Calculated properties

PtNi (10-10) (space group P63/mmc, hexagonal) by r2SCAN -> adsorption energy of whole H2O in r2SCAN -0.63 eV
InAu3AgPd5 (space group C2/m, monoclinic) by r2SCAN -> bulk modulus 156 GPa
MgAl26As26Te (space group F-43m), (331) surface by r2SCAN (remark: may be polar) -> surface energy 1.02 J/m²
Zr2SrCN2 (space group P-3m1, trigonal), pH: 1 by a Pourbaix diagram (r2SCAN, with tabulated energies of ions and oxides) -> driving force to decompose in water at pH 1 and 0.3 V 2.47 eV per atom, share of its atoms other than O and H that dissolve or leave as gas at pH 1 and 0.3 V 67 %, volume of the solids with oxygen that it turns into at pH 1 and 0.3 V, over its own 0.8
Ni2KP4 (101) (space group I4/mmm, tetragonal), no spin by r2SCAN -> work function 3.04 eV
CuVMoO6 (space group P-1), (01-1) surface by r2SCAN+U+rVV10 -> ionization potential 6.34 eV
Mg2ScSbN4 (space group C2/c) by HSE06 -> calculated band gap 3.37 eV
calcium thioaluminate (space group Pnma, orthorhombic) by r2SCAN+U ΔSCF, scaled to measurement -> estimated energy of Ce³⁺'s lowest 4f-5d absorption 2.81 eV
TaMgYCaO6 (010) (space group Pc, monoclinic), against: SiC by HSE06, as a correction to r2SCAN (remark: about 0.4 eV more on a face of like energy) -> ionisation energy by HSE06 7.75 eV, electron affinity by HSE06 1.72 eV
ErPt3 (space group Pm-3m) by r2SCAN -> density 18.59 g/cm³, energy above competing phases -150 meV/atom, states at Fermi level 0.72 per eV per atom
Li2Pd2Cu (space group I4/mmm), (001) surface by r2SCAN -> surface energy 0.38 J/m²
Ga9Ba11C60 (space group Amm2, orthorhombic) by r2SCAN+rVV10 -> calculated band gap 0.00 eV